Calculated properties

According to r2SCAN, a (110) thin film of NbPd2 (about 9 Å thick, with Ta for the outermost Nb) has a N(E) within ~0.2 eV of E_F of 0.686 states/eV per atom.
According to HSE06, Mn on the Cu site (MnCu) in ZrCuGa [Pnma] (1 in 8) has a N(E) within ~0.4 eV of E_F of 0.442 states/eV per atom, a spin polarization ratio near the Fermi energy of 5.49 % and a largest on-site spin moment of 4.086 μ_B.
At the HSE12 level, a nanosheet of SiP [R3m] (1 layer) shows a calculated direct gap E_g,dir of 3.323 eV and a hole conductivity effective mass (directional harmonic mean) of 2.770 m_0. In the lab, bulk SiP (Cmc21) shows a band gap of 1.71 eV.
According to PBEsol, Cu on the Ta site (CuTa) (site 1 of 2) in SrTa4O11 [P6_322] (1 in 8) has an energy of substitution of 12.37 eV.
At the PET-OMat-S (machine-learned potential) level, Pt3Ga(101) surface [I4/mcm] (4.5 Å film) shows a surface energy per unit area of 1.34 J/m^2.
According to HSE06+D3(BJ), Bi2Sb4S2Te7 [P3m1] has a calculated maximum bandgap in the neighbourhood of the Fermi energy of 0.419 eV and a calculated ε(lowest unoccupied) − ε(highest occupied) of 0.419 eV.
According to r2SCAN, a neutral interstitial N atom (N_i) in CaAu2Zn5 [Immm] (24-atom cell) (remark: doubtful) has a N(E) within ~0.4 eV of E_F of 0.343 states/eV per atom.
According to r²SCAN+rVV10, a neutral Te interstitial in Nb3WSeTe7 [Cm] (36-atom cell, from the pure elements) has a formation energy of 2.09 eV.